First-principles data

- Sc2O2S in I4/mmm, on the lattice of Sc2O2Se: GGA-PBE computed minimum direct band gap 2.216 eV
- Al1 As3 Ga2 in P3m1: DFT-LDA computed minimum direct band gap 0.784 eV
- cubic perovskite barium titanium oxide, -3.6% uniaxial strain along [111]: revPBE computed minimum direct band gap 1.636 eV; vs experimental value: unstrained BaTiO3 (Pm-3m): band gap 3.41 eV (thermal gap from high-temperature equilibrium conductivity (above 600 C), conductivity minimum vs PO2)
- ScSnGeSbSe5 in P3m1: r2SCAN0 computed minimum direct band gap 1.652 eV
- Ge1 O4 Sn3 in P4mm: r²SCAN computed minimum direct band gap 1.830 eV
- Ga1 In1 N2 in P3m1: HSE computed minimum direct band gap 1.561 eV; vs experimental value: In0.5Ga0.5N (alloy, wurtzite, P63mc): band gap 1.75 eV (film, 295 K, optical absorption)
- InGa2P3 in Imm2, at 8 GPa: PBE0@PBE computed minimum direct band gap 2.971 eV
- Ge2 Sb1 Sc1 Te5 in P3m1, +1% uniaxial strain along [1-100]: r2SCAN0 computed minimum direct band gap 1.211 eV